Computed values

DFT (r2SCAN) run on 9M-BaIrO3 finished: V/N = 14 Å^3/atom; vs measured: BaIrO3 (Pm-3m): volume = 13.79 Å³/atom (diffraction)
DFT (r2SCAN) run on LiTa3O8 [P21/c] finished: V/N = 11 Å^3/atom; vs measured: LiTa3O8 (C2/c): volume = 11.41 Å³/atom (diffraction)
DFT (r2SCAN) run on Sr3GaP3 [Cmce] finished: V/N = 27 Å^3/atom; vs measured: volume = 26.57 Å³/atom (200 K, diffraction)
DFT (r2SCAN) run on CaAg11V12F72 (calcium silver vanadium fluoride) [C2/m] finished: V/N = 15 Å^3/atom